{"formula": "CuPt-ordered In0.5Al0.5P", "sg": "R3m", "case": "under uniaxial strain of +1% in the [0001] direction", "xc": "hybrid DFT (HSE06)", "theoretical direct band gap [eV]": 2.334, "observed": "In0.5Al0.5P (alloy, F-43m): smallest direct gap = 2.61 eV (film, 6e+17 carriers per cm³, p-type cladding layer in laser structure, photoreflectance)"}
{"formula": "orthorhombic AuCuS", "sg": "Cmcm", "xc": "WC", "remark": "doubtful: the gap is so narrow that the bands may be crossed or inverted", "theoretical direct band gap [eV]": 0.567}
{"formula": "rhombohedral HgAl4As4Se", "sg": "R3m", "case": "same cell size and shape as HgGa4As4Se", "xc": "hybrid DFT (HSE06)", "theoretical direct band gap [eV]": 1.890}
{"formula": "cubic Pb7SnTe8", "sg": "Fm-3m", "xc": "GW (G0W0 from r2SCAN)", "theoretical direct band gap [eV]": 0.701}
{"formula": "rhombohedral CdIn2SiO6", "sg": "R3", "case": "ε_biax = +1.5% in the (0001) plane", "xc": "B3LYP", "theoretical direct band gap [eV]": 3.459}
{"formula": "Ga3AlPAs3", "sg": "Pmm2", "xc": "DFT (PBEsol)", "theoretical direct band gap [eV]": 0.950}
{"formula": "trigonal ZnSnTeO6", "sg": "P312", "case": "same cell size and shape as CdSnTeO6", "xc": "DD-r2SCANH", "theoretical direct band gap [eV]": 4.217}
{"formula": "NaYSeTe", "sg": "I212121", "case": "+1.6% biaxial strain in the (001) plane, other dimensions held", "xc": "HSEsol", "theoretical direct band gap [eV]": 3.157}
{"formula": "orthorhombic AlVO4", "sg": "Cmcm", "xc": "DD-RSH-CAM", "theoretical direct band gap [eV]": 6.565}
{"formula": "monoclinic NaLiZnPbSe4", "sg": "Pc", "xc": "DD-r2SCANH", "theoretical direct band gap [eV]": 1.903}
{"formula": "tetragonal ordered In0.75Ga0.25As", "sg": "P-4m2", "case": "ε_biax = -0.75% in the (110) plane", "xc": "LC-ωPBE", "theoretical direct band gap [eV]": 5.069, "E(ε) − E(0) [meV/atom]": 1.028, "mean in-plane stress (negative in compression) [GPa]": -0.870, "observed": "unstrained In0.75Ga0.25As (alloy, F-43m): band gap = 0.57 eV (12 K, band-to-band photoluminescence peak)"}
{"formula": "monoclinic AgLiCdO2", "sg": "C2/m", "xc": "HISS", "theoretical direct band gap [eV]": 1.834}
{"formula": "triclinic ZnSiO3", "sg": "P-1", "xc": "DFT (PBEsol)", "theoretical direct band gap [eV]": 3.207}
{"formula": "triclinic GaSeH", "sg": "P1", "xc": "PBEsol+D3", "theoretical direct band gap [eV]": 1.902}
{"formula": "monoclinic HfO2", "sg": "P2_1/c", "case": "under uniaxial strain of +2% in the [001] direction", "xc": "GW (G0W0 from HSE06)", "theoretical direct band gap [eV]": 6.298, "observed": "unstrained HfO2 (monoclinic, P21/c): smallest direct gap = 5.61 eV (powder, 300 K, diffuse reflectance)"}
{"formula": "tetragonal GaVO4", "sg": "I-4", "xc": "DFT (r2SCAN)", "theoretical direct band gap [eV]": 4.040}
{"formula": "Mg2SiO4", "sg": "P-3m1", "case": "-1.2% uniaxial strain along [1-100]", "xc": "hybrid DFT (HSE06)", "theoretical direct band gap [eV]": 6.702, "observed": "unstrained Mg2SiO4 (forsterite, Pnma): optical gap = 7.5 eV (single crystal, onset of absorption, possibly excitonic, band gap may be higher, optical transmission)"}
{"formula": "tetragonal LaPbO2Br", "sg": "I4mm", "case": "ε_biax = +1% in the (001) plane", "xc": "r2SCANh", "theoretical direct band gap [eV]": 4.199}
{"formula": "rhombohedral Mg5SSeTe3", "sg": "R3m", "case": "under uniaxial strain of +0.8% in the [0001] direction", "xc": "evGW0@r2SCAN", "theoretical direct band gap [eV]": 3.186}
{"formula": "Sr4GeSe5", "sg": "I4", "case": "on the lattice of Ca4GeSe5", "xc": "vdW-DF2", "theoretical direct band gap [eV]": 2.316}
{"formula": "orthorhombic ordered Ga0.4Al0.6P", "sg": "Imm2", "xc": "hybrid DFT (HSE06)", "theoretical direct band gap [eV]": 2.323}
{"formula": "tetragonal BaWO4", "sg": "I4_1/amd", "xc": "RS-DDH", "theoretical direct band gap [eV]": 7.664}
{"formula": "monoclinic Zn5Se3STe", "sg": "Cm", "case": "ε_biax = -1% in the (001) plane", "xc": "hybrid DFT (HSE06)", "theoretical direct band gap [eV]": 1.970}
{"formula": "trigonal AcHgO6I", "sg": "P312", "case": "ε_biax = +2% in the (10-10) plane", "xc": "DD-RSH-CAM", "theoretical direct band gap [eV]": 4.684}